When ordered Ge0.5Si2.5C [#82] is calculated with HISS, the atomic volume is 14 Å3/atom. We ran DFT-r2SCAN on CdP2O6 [#162] and found that its hole effective mass mh* harmonically averaged over directions is 1.367 m0. Experimentally, NiS (R3m) has a highest zone-centre phonon of 370 cm⁻¹ (Raman). When alpha-NiS [P63/mmc] is calculated with DFT-r2SCAN (remark: without LO-TO splitting), the top zone-centre optical mode is 295 cm^-1. We ran DFT-r2SCAN on NaGe2H3O5 [P1] and found that its effective mass of electrons is 0.52 m0. When Be2Cd2STe3 [#25] is calculated with MS-PBEl, the effective mass of electrons is 0.18 m0. We ran DFT-PBEsol on Nb2MoO8 [P1] (+2.4% biaxial strain in the (001) plane, other dimensions held) and found that its E_strained − E_unstrained is 13.04 meV per atom and its avg. in-plane stress (+ = tension) is 5.662 GPa. We ran DFT-HSE06 on LaScN2 [#65] and found that its atomic volume is 15 Å3/atom. When Pb3Sn3SeS5 [Cm] is calculated with DFT-r2SCAN, the atomic volume is 28 Å3/atom. When Ga4NP2As [Cm] (+2.4% biaxial strain in the (001) plane) is calculated with BEEF-vdW, the calculated bandgap is 0.0 eV. When CsNa2YCl6 [#146] is calculated with SOGGA11-X, the calculated smallest direct gap is 8.236 eV. Experimentally, unstrained Mo (Im-3m) has a volume of 15.58 Å³/atom (diffraction). We ran DFT-PBEsol on Mo [#229] (uniaxial strain ε = +3% along [001]) and found that its atomic volume is 16 Å3/atom. As measured, unstrained YAlO3 (Pnma) has a refractive index of 1.95 (298 K, Ce-activated). When YAlO3 [#74] (uniaxial strain ε = -2% along [100]) is calculated with HSE06+BSE, the n_BSE(589 nm) is 2.065. We ran DFT-r2SCAN on AuInSTe [#9] (remark: doubtful) and found that its effective mass of electrons is 0.35 m0. We ran DFT-PBEsol on Ag2HgSnS3Se [#8] (uniaxial strain ε = -1% along [010]) (remark: without LO-TO splitting) and found that its top zone-centre optical mode is 323 cm^-1. We ran DFT-r2SCAN on Pt6ZnSb [#225] and found that its a is 7.940 Å, its ρ_calc is 18.01 g/cm3 and its average nearest-neighbor distance is 2.807 Å. When ScAu4 [#87] (uniaxial strain ε = +0.8% along [110]) is calculated with DFT-r2SCAN, the density of states N(E) averaged over approximately EF ± 0.2 eV is 0.276 states/eV per atom, the E_strained − E_unstrained is 0.318 meV per atom and the tension-positive uniaxial stress is 0.795 GPa. We ran PBEsol+D3 on Cu2CdSiSe2Te2 [#5] and found that its calculated smallest direct gap is 0.317 eV. When Ag4Zn2Si2Se5S3 [#1] is calculated with DFT-PBEsol (remark: doubtful), the static relative permittivity is 10. As measured, Cd0.25Zn0.75Se (alloy, F-43m) has a band gap of 2.46 eV (film, 15 K, photoluminescence). When ordered Cd0.25Zn0.75Se [#160] (-2.4% isotropic strain within the (11-20) plane) is calculated with r2SCAN+D3(BJ), the calculated smallest direct gap is 1.436 eV. When CuAgCl2 [#115] is calculated with DFT-r2SCAN, the calculated bandgap is 0.6 eV. Measurements on NbNi (phase not stated) find a formation enthalpy of -45.2 kJ/mol, or -0.234 eV/atom. We ran SOGGA11 on NbNi [P4/mmm] and found that its heat of formation is -0.2 eV per atom. We ran DFT-PBEsol on SrCa2Zn [#123] and found that its in-plane ρλ product is 19.90 10⁻¹⁶ Ω m² and its ρλ figure of merit for c-axis transport is 17.32 10⁻¹⁶ Ω m². When Pb3BeN2O [#123] is calculated with DFT-PBEsol, the atomic volume is 17 Å3/atom. When CaMg2H6 [#123] ((110) plane strained biaxially by +2.4%, remaining dimensions unchanged) is calculated with DFT-HSE06, the calculated smallest direct gap is 3.488 eV.